Calculated properties

compound & symmetry & measured & method & result \\
\hline
Ca$_{3}$MnN$_{3}$ & C2/m & - & DFT-r2SCAN & largest atom-resolved magnetic moment 1.77 μB; saturation magnetisation μ_0M_s 0.00 T \\
Sr$_{6}$Bi$_{2}$Se$_{3}$ & C2/m & - & DFT-r2SCAN & computed bandgap energy 0.21 eV \\
Ba$_{15}$AgW$_{7}$ReO$_{40}$(20$\bar{1}$) surface & Cm & - & DFT-r2SCAN & surface energy σ 0.57 J m-2 \\
CdP2 & P41212 & band gap 2.02 eV (single crystal, 293 K) & DFT-HSE06 & computed direct gap E$_{g}$^dir 2.30 eV; computed band gap with SOC 2.12 eV \\
Ga$_{5}$As$_{3}$S$_{3}$ & Pmm2 & - & r2SCAN+rVV10 & modulus of elasticity in shear 31 GPa; E 77 GPa \\
Ba$_{3}$GeS$_{4}$ & Pmn2$_{1}$ & - & DFT-HSE06 & atomic volume 31.4 Å^3/atom \\
LiCdAlF6 & P6322 & - & vdW-DF-cx & E$_{form}$ -3.03 eV per atom \\
H$_{3}$P$_{5}$O$_{9}$(001) surface & P$\bar{1}$ & - & DFT-r2SCAN & surface energy σ 0.01 J m-2 \\